## AlB2-type TaB2 (P6/mmm), +5.4% shear strain between [1-100] and [0001]
r2SCAN meta-GGA results
calculated bandgap: 0.0 eV
measured: unstrained TaB2 (P6/mmm): band gap = 0 eV (metallic, no gap)

## alpha-tantalum hemicarbide (No. 164)
DFT (PBEsol) results
ρph(300 K) in the ab plane: 15.96 uOhm cm
phonon contribution to the c-axis resistivity at room temperature: 12.96 uOhm cm
electron-phonon mass enhancement parameter λ: 0.180
electron mean free path at room temperature: 17.78 nm
measured: resistivity = 49 μΩ cm (293 K)

## HfAlCN (No. 156)
PET-OMAD-S (machine-learned potential) results
remark: doubtful: the cell is unstable against strain in DFT
elastic stiffness c11: 438.6 GPa
elastic stiffness c12: 103.4 GPa
elastic stiffness c13: 20.69 GPa
elastic stiffness c33: 570.9 GPa
elastic stiffness c44: -289.0 GPa

## ordered Ga₀.₅Al₀.₅P (No. 156), +2% axial strain in the [0001] direction
DFT (PBEsol) results
transverse wave speed cT in a polycrystalline solid: 3.867 km s⁻¹
Debye temperature (elastic): 466.8 K

## B2 ZrRu, (001) plane strained biaxially by +3%, remaining dimensions unchanged
DFT (PBEsol) results
average DOS within approximately ±0.2 eV of the Fermi level: 0.321 states/eV per atom
direction-averaged ωp: 4.514 eV
Drude ħω_p (ab-plane component): 4.479 eV
Drude ħω_p (c-axis component): 4.583 eV
directionally averaged resistivity–mean free path product: 17.89 10⁻¹⁶ Ω m²
ρ0λ within the basal plane: 17.98 10⁻¹⁶ Ω m²

## ordered Cd₀.₅Zn₀.₅S (No. 115), at p = 1 GPa
r2SCAN meta-GGA results
conduction-band effective mass: 0.17 m₀

## magnesium germanium nitride (MgGeN₂) (No. 166), +3% equibiaxial strain in (0001)
HSE06@PBE results
calculated smallest valence-to-conduction band gap at the same k-point: 3.315 eV
measured: MgGeN2 (Pna21): band gap = 4.28 eV (film, optical transmittance)

## defect chalcopyrite cadmium gallium selenide (No. 82)
DFT (PBEsol) results
shear modulus (VRH average): 20.31 GPa
VRH-averaged elastic modulus E: 51.39 GPa
elastic stiffness c11: 52.89 GPa
elastic stiffness c12: 23.14 GPa
elastic stiffness c13: 30.81 GPa